Simulation summary

Calculations on orthorhombic Mg3S2Se [Immm] with rVV10 yield a ΔE_f of -1.5 eV atom⁻¹.
With r2SCAN, we obtain for Hf2NbInC [P4/mmm] a ΔE_f of -0.5 eV atom⁻¹.
With PBEsol, we obtain for hexagonal AgPdH3 [P63/mmc] a ΔE_f of 0.1 eV atom⁻¹.
Calculations on tetragonal ZrCuGe2 [P4/nmm] with LDA yield a ΔE_f of -0.6 eV atom⁻¹.
With TM, we obtain for hexagonal ScV3B8 [P6/mmm] a ΔE_f of -0.9 eV atom⁻¹.
With r2SCAN+SOC, we obtain for monoclinic Ta3Ge5As [C2] a ΔE_f of -0.2 eV atom⁻¹.
Calculations on In5B2Sb7 [I-4m2] with r2SCAN yield a ΔE_f of 0.1 eV atom⁻¹.
With PBEsol, we obtain for orthorhombic ordered In0.5Al0.5As0.75Sb0.25 [Pmm2] a ΔE_f of -0.2 eV atom⁻¹.
Calculations on orthorhombic ordered Ga0.5Al1.5NAs [Cmm2] with HSE06 yield a ΔE_f of -0.5 eV atom⁻¹.
With r2SCAN, we obtain for trigonal Sn3CdZn2O6 [P3m1] a ΔE_f of -1.2 eV atom⁻¹.
Calculations on rhombohedral HgTlAs3O6 [R3] with vdW-DF yield a ΔE_f of -1.0 eV atom⁻¹.
With PBEsol, we obtain for rhombohedral NbMo2CrO6 [R3] (remark: doubtful) a ΔE_f of -1.9 eV atom⁻¹.
With PBEsol, we obtain for rhombohedral Ga7P2As4Sb [R3m] a ΔE_f of -0.3 eV atom⁻¹.
Calculations on rhombohedral PdCu [R-3m] with r2SCAN+rVV10 (remark: doubtful: it includes the strain energy of another functional's geometry) yield a ΔE_f of -0.1 eV atom⁻¹. In experiments on PdCu (Pm-3m), the formation enthalpy is -25.3 kJ/mol.
Calculations on triclinic ordered ScAl0.75Ga0.25O3 [P-1] with PBEsol yield a ΔE_f of -3.2 eV atom⁻¹.
With vdW-DF-C09, we obtain for tetragonal ordered MgS0.4Te0.6 [I-4m2] a ΔE_f of -1.1 eV atom⁻¹.
Calculations on tetragonal SrScPd2Al [I-4m2] with LAK yield a ΔE_f of -0.7 eV atom⁻¹.
With PET-OMAD-S (machine-learned potential), we obtain for triclinic ordered AuAlSTe0.5Se0.5 [P1] a ΔE_f of -0.5 eV atom⁻¹.
Calculations on rhombohedral ordered InAs0.8Sb0.2 [R3m] with vdW-DF3-opt2 (remark: doubtful: it includes the strain energy of another functional's geometry) yield a ΔE_f of -0.2 eV atom⁻¹.
With r2SCAN+D3(BJ), we obtain for Sn2Y2Cu2As3P [Cm] a ΔE_f of -0.7 eV atom⁻¹.
Calculations on orthorhombic Na2GeCl4 [Cmmm] with PET-OMat-S (machine-learned potential) yield a ΔE_f of -1.5 eV atom⁻¹.
Calculations on hexagonal MoAu3 [P63/mmc] with r2SCAN yield a ΔE_f of 0.4 eV atom⁻¹.
Calculations on monoclinic ordered Sn0.5Ge0.25Si0.25O2 [C2/m] with SevenNet-0+D3(BJ) (machine-learned potential) yield a ΔE_f of -2.0 eV atom⁻¹.
With r2SCAN, we obtain for trigonal ordered In0.25Ga0.25Al0.5P [P3m1] a ΔE_f of -0.6 eV atom⁻¹.